{"formula": "Y3GaTe2", "sg": "Immm", "xc": "hybrid DFT (HSE06)", "calculated energy band gap [eV]": 0.00}
{"formula": "AgMg2AlTe4", "sg": "I-42m", "case": "start: r²SCAN", "xc": "GW (G0W0@r2SCAN)", "calculated energy band gap [eV]": 3.18}
{"formula": "Bi3InS6", "sg": "P21/m", "xc": "hybrid DFT (HSE06)", "calculated energy band gap [eV]": 1.94}
{"formula": "Nd3SbO7", "sg": "Cmcm", "xc": "DD-r2SCANH", "remark": "4f levels left out", "calculated energy band gap [eV]": 5.53}
{"formula": "monoclinic Y2MoO6", "xc": "DD-r2SCANH with spin-orbit coupling", "calculated energy band gap [eV]": 4.20}
{"formula": "Sc2Zr8O19", "sg": "P-4m2", "xc": "DD-r2SCANH with spin-orbit coupling", "calculated energy band gap [eV]": 4.74}
{"formula": "Zn2Ga2O5", "sg": "Pbca", "xc": "hybrid DFT (HSE06)", "calculated energy band gap [eV]": 2.97}
{"formula": "Tl2CdBr2Cl2", "sg": "Ama2", "xc": "hybrid DFT (HSE06)", "calculated energy band gap [eV]": 3.76}
{"formula": "Wadsley–Roth Nb12WO33", "xc": "G0W0 with spin-orbit coupling", "calculated energy band gap [eV]": 3.62}
{"formula": "BiSc3S6", "sg": "P21/m", "case": "start: r²SCAN", "xc": "GW (G0W0@r2SCAN)", "calculated energy band gap [eV]": 2.75}
{"formula": "Ag2ZnSiS4", "sg": "Pc", "xc": "an optimally tuned hybrid with spin-orbit coupling", "calculated energy band gap [eV]": 3.50, "experiment": "band gap = 3.28 eV (monoclinic, direct)"}
{"formula": "Hg2GeTe4", "sg": "I-42m", "xc": "r2SCAN+rVV10", "calculated energy band gap [eV]": 0.76, "experiment": "Hg2GeTe4 (I-4): band gap = 0.4 eV (polycrystal, Goldsmid-Sharp estimate from the measured Seebeck maximum)"}
{"formula": "BaHfSi3O9", "sg": "P-6c2", "xc": "DFT (r2SCAN)", "calculated energy band gap [eV]": 5.34}
{"formula": "BaGa2SiS6", "sg": "P1", "xc": "hybrid DFT (HSE06)", "calculated energy band gap [eV]": 3.90, "experiment": "BaGa2SiS6 (trigonal, R3): band gap = 3.75 eV"}
{"formula": "Lu7Y8CuO16(O2)8", "sg": "P1", "xc": "hybrid DFT (HSE06)", "calculated energy band gap [eV]": 1.68}
{"formula": "Rb6OBr4", "sg": "R-3c", "xc": "DFT (r2SCAN)", "calculated energy band gap [eV]": 2.01}